DFT results

crystal; symmetry; theory; result; measured
BaCu2S2; I4/mmm; DFT-HSE06; "calculated least direct gap 1.49 eV; density 5.64 g/cm³; energy above competing phases 16 meV/atom"; BaCu2S2 (α, Pnma): band gap 2.3 eV
elpasolite AlF6NaRb2; Fm-3m, No. 225; DFT-HSE06; calculated least direct gap 9.63 eV; -
Cl6Cs2MnPd; P4/mmm, No. 123; r²SCAN+U+rVV10; calculated least direct gap 1.06 eV; -
LiO4SiY; Cc, No. 9; DFT-HSE06; calculated least direct gap 7.29 eV; -
AlKO4Ti; P31c, No. 159; DFT-HSE06; "calculated least direct gap 5.97 eV; density 2.54 g/cm³; energy above competing phases -13 meV/atom"; -
FeMoO4(OH); C2/c; r²SCAN+U; calculated least direct gap 2.76 eV; -
BaBr4Ra; P21/m, No. 11; DFT-HSE06; calculated least direct gap 5.46 eV; -
NaMn2O4; P2/m; r²SCAN+U; calculated least direct gap 1.65 eV; -
Cl8SiTa; Pm, No. 6; DFT-HSE06; calculated least direct gap 2.31 eV; -
Y5Mo2O12; C2/m; DFT-r2SCAN; calculated least direct gap 0.47 eV; -
α-N4Si3; -; DFT-HSE06; calculated least direct gap 6.20 eV; optical gap 5.6 eV (powder, diffuse reflectance edge)
zinc-blende MgSe; F-43m; DFT-HSE06; calculated least direct gap 3.68 eV; band gap 4.0 eV (zincblende)
Hf3In2O9; C2, No. 5; r²SCAN+U; calculated least direct gap 3.61 eV; -
CuGaTe4Y2; R3m, No. 160; DFT-HSE06; calculated least direct gap 1.26 eV; -
GaO6Pb2Sb; Fm-3m, No. 225; DFT-HSE06; calculated least direct gap 2.76 eV; -
AgHgSBr; Pmc21; DFT-HSE06; calculated least direct gap 2.73 eV; -
Al2CrS4; I222, No. 23; DFT-HSE06; calculated least direct gap 2.18 eV; -
Lu2O5S; Cc, No. 9; DFT-HSE06; calculated least direct gap 6.52 eV; -
Ag2S; Cmcm, No. 63; DFT-HSE06; calculated least direct gap 1.05 eV; Ag2S (monoclinic, P21/c): band gap 1.0 eV
F11Gd3Na2; P1, No. 1; DFT-PBE; calculated least direct gap 4.28 eV; -
As2Au3CsTl2; R-3m, No. 166; DFT-HSE06; calculated least direct gap 1.07 eV; -
F6HfTl2; Amm2, No. 38; DFT-HSE06; "calculated least direct gap 5.45 eV; density 7.08 g/cm³; energy above competing phases 85 meV/atom"; -
ClOY; P4/nmm, No. 129; HSE06+D3; "calculated least direct gap 6.38 eV; density 4.79 g/cm³; energy above competing phases -111 meV/atom"; -
F6MgMn; R-3, No. 148; DFT-r2SCAN; calculated least direct gap 3.29 eV; -